Simulation summary

crystal	space group	system	observed	theory	remark	result
AlCo4GeIn2	Pmmm, #47	+1.5% isotropic strain within the (001) plane	-	CHGNet 0.3.0 (machine-learned potential)	-	volume 13.8 Å³ per atom
yttrium orthoaluminate	R32, #155	-	-	GGA-PBEsol	without LO-TO splitting	highest zone-center phonon frequency 694 cm⁻¹
C49 hafnium disilicide	-	-	volume 16.23 Å³/atom (diffraction)	LDA	-	volume 15.5 Å³ per atom
BiGeSe3	P-31m, #162	-	-	PET-OMat-S+D3(BJ) (machine-learned potential)	-	bulk modulus 24 GPa
MgO2Sr	P3121, #152	-	-	DSH	-	calculated smallest direct gap 6.748 eV
GaPt2SbTi2	I-42d, #122	-	-	r²SCAN	-	volume 18.8 Å³ per atom
CuCdI3	C2/m	-	-	SevenNet-0+D3(BJ) (machine-learned potential)	-	shear modulus (Hill average) 7.50 GPa; Young's modulus (Hill average) 20.28 GPa; Poisson's ratio (Hill average) 0.351
Mo2O8W	P-3m1, #164	-	-	BEEF-vdW	doubtful: it includes the strain energy of another functional's geometry	formation energy -1.98 eV per atom
Au3Ni2Ti3	P-62m, #189	-	-	EAM (force field)	doubtful: it relaxed to a cell whose proportions differ from the given one's by over 8%	bulk modulus 124 GPa
D022 InPd3	-	-	-	HSE06	-	density of states within about 0.2 eV of the Fermi level 0.279 states/eV per atom; mean Fermi velocity 9.252 10⁵ m/s
AuNb2	I4/mcm, #140	-	-	PET-OMat-S (machine-learned potential)	without LO-TO splitting	highest zone-center phonon frequency 248 cm⁻¹
CMgYZr2	P4/mmm, #123	-	-	r²SCAN	-	resistivity times mean free path, ρλ (along c) 19.86 10⁻¹⁶ Ω m²
IrNi3Rh5	P31m, #157	-	-	GGA-PBEsol	-	net magnetic moment 0.17 μB per atom
Y6In3PN2	C2/m	on the lattice of Sc6In3PN2	-	LDA	-	density of states within about 0.4 eV of the Fermi level 0.455 states/eV per atom
InTi3Zn2	P4/mmm, #123	-	-	rSCAN	-	density of states within about 0.2 eV of the Fermi level 1.009 states/eV per atom
scheelite-type zirconium germanate	-	+1.5% biaxial (001) strain at constant perpendicular cell length	-	DSH	-	calculated band gap 6.78 eV
C6CdCs2FeN6	Fm-3m, #225	-	-	GGA-PBEsol	-	volume 19.0 Å³ per atom
Ti8Hg	I4/mmm	-	-	PET-MAD-S 1.6 (machine-learned potential)	-	bulk modulus 103 GPa
Au6SnW	P4/mmm, #123	-	-	PET-OMat-S (machine-learned potential)	-	shear modulus (Hill average) 11.82 GPa; Young's modulus (Hill average) 34.37 GPa; elastic constant C11 146.7 GPa; elastic constant C12 105.0 GPa; elastic constant C13 123.0 GPa; elastic constant C33 129.7 GPa
ordered CaSe0.25Te0.75	R3m, #160	-	-	rSCAN	doubtful: it includes the strain energy of another functional's geometry	formation energy -1.70 eV per atom
ordered W0.5Mo0.5Se2	Cm, #8	-	-	GFN1-xTB (tight binding)	doubtful: it relaxed to a cell whose proportions differ from the given one's by over 8%; without LO-TO splitting	highest zone-center phonon frequency 304 cm⁻¹
V2Ni	C2/m	-	-	HSE06	-	density of states within about 0.4 eV of the Fermi level 0.718 states/eV per atom; highest zone-centre vibration of the computed cell 344.3 cm⁻¹
GeMgSe4Zn	I-4, #82	-	-	SevenNet-l3i5 (machine-learned potential)	-	formation energy -0.65 eV per atom
CsRbAuP	Ama2	-	-	r²SCAN	-	formation energy -0.57 eV per atom